{"compound": "Li₄Cu₃Ti₂O₉", "space_group": "C2/m", "method": "r2SCAN", "remark": "the magnetic order is undecided", "maximum on-site magnetic moment [μ_B]": 0.64, "net magnetization [T]": 0.07, "energy change from FM to the most stable non-FM ordering [meV per magnetic atom]": -72}
{"compound": "YHCl", "space_group": "P4/nmm", "method": "r2SCAN+rVV10", "remark": "the magnetic order is undecided", "maximum on-site magnetic moment [μ_B]": 0.19, "net magnetization [T]": 0.00, "magnitude of the spin polarization at the Fermi level [%]": 0.0, "energy change from FM to the most stable non-FM ordering [meV per magnetic atom]": -2}
{"compound": "SmCo2Ge2", "space_group": "I4/mmm", "method": "r2SCAN", "remark": "4f moments left out", "maximum on-site magnetic moment [μ_B]": 1.04, "net magnetization [T]": 0.00, "magnitude of the spin polarization at the Fermi level [%]": 0.0, "energy change from FM to the most stable non-FM ordering [meV per magnetic atom]": -53}
{"compound": "Lu3Sc3Ru2", "space_group": "C2", "method": "r2SCAN", "maximum on-site magnetic moment [μ_B]": 0.11, "magnitude of the spin polarization at the Fermi level [%]": 16}
{"compound": "NiAsS (nickel arsenic sulfide)", "space_group": "P2₁3", "method": "r2SCAN", "remark": "the magnetic order is undecided", "maximum on-site magnetic moment [μ_B]": 0.36, "net magnetization [T]": 0.10, "magnitude of the spin polarization at the Fermi level [%]": 27, "energy change from FM to the most stable non-FM ordering [meV per magnetic atom]": 1}
{"compound": "Ti₂NbIn", "space_group": "P4/mmm", "method": "r2SCAN", "maximum on-site magnetic moment [μ_B]": 0.55, "magnitude of the spin polarization at the Fermi level [%]": 0.0}
{"compound": "tetragonal spinel copper chromite", "method": "r2SCAN+U", "maximum on-site magnetic moment [μ_B]": 2.40, "net magnetization [T]": 0.82, "experiment": "ordered moment = 2.61 μB (for Cr, the total of its ferrimagnetic and antiferromagnetic components, at 2 K, by neutron diffraction, on a powder), net moment = 0.104 μB/atom (at 2 K, by SQUID magnetometry, on a powder)"}
{"compound": "KTa₃S₆", "space_group": "P6̄2m", "method": "r2SCAN+rVV10", "maximum on-site magnetic moment [μ_B]": 0.08, "net magnetization [T]": 0.03, "magnitude of the spin polarization at the Fermi level [%]": 21}